Computed values

- FeLa$_{4}$Sb$_{2}$Se$_{10}$ (space group #57), based on the r²SCAN-rVV10 crystal structure: r2SCANh theoretical band gap 1.37 eV
- Pd(IO3)2 (space group Pbca), on the r2SCAN+rVV10 structure: QSGW theoretical least direct gap 4.20 eV
- delafossite GaAgO$_{2}$ (space group #166): r2SCAN+rVV10 cohesive energy 4.44 eV per atom
- PtCaO$_{3}$ (space group #63): LDA theoretical band gap 1.25 eV
- corundum-type Nb$_{2}$Mg$_{4}$O$_{9}$: PBE+D3 volume 10.8 Å³/atom; vs experiment: volume 10.79 Å³/atom (diffraction)
- strontianite (SrCO$_{3}$) (space group #62): AM05 lattice constant a 6.047 Å, lattice constant b 5.112 Å, lattice constant c 8.426 Å; vs experiment: a = 6.023 Å (powder X-ray diffraction, on the paper's own axes)
- InNaTe$_{2}$ (space group #140), based on the r²SCAN-rVV10 crystal structure: mTASK theoretical least direct gap 1.99 eV
- La$_{5}$Ge$_{3}$ (space group #193): LAK spin moment of La 0.12 μB